{"formula": "Br3ClCsH2Rb", "sg": "C2, #5", "xc": "DFT-PBEsol", "transverse speed of sound in a polycrystal [km/s]": 1.253, "elastic Debye temperature [K]": 132.8}
{"formula": "AgCaZn4", "sg": "F-43m, #216", "case": "neutral Ca-on-Ag antisite defect, relative to the pure elements, supercell of 24 atoms", "xc": "LDA+SOC", "remark": "doubtful", "defect formation energy [eV]": -0.42}
{"formula": "BaSe4TiZn", "sg": "P4/nbm, #125", "case": "(100) facet, 8.1 Å thick film", "xc": "DFT-PBEsol", "calculated band gap [eV]": 1.75}
{"formula": "L12 titanium trialuminide", "case": "W atom occupying a Ti lattice site, with 25% tungsten", "xc": "rMS-RPBEl", "density of states within about 0.4 eV of the Fermi level [states/eV per atom]": 0.609}
{"formula": "Hf2S6Ti", "sg": "P-31m, #162", "case": "2D form, layer number N = 1", "xc": "DFT (LDA)", "electron affinity [eV]": 5.72}
{"formula": "Mg2Rh2Sr", "sg": "I4/mmm, #139", "xc": "optB88-vdW", "density of states within about 0.4 eV of the Fermi level [states/eV per atom]": 0.554}
{"formula": "OS2Y2", "sg": "P21/c, #14", "xc": "HSE03", "calculated smallest direct gap [eV]": 3.469}
{"formula": "gadolinium orthovanadate", "sg": "I41/a, #88", "xc": "MACE-MPA-0 (machine-learned potential)", "volume [Å³ per atom]": 12.7, "measured": "GdVO4 (I41/amd): volume 13.63 Å³/atom (diffraction)"}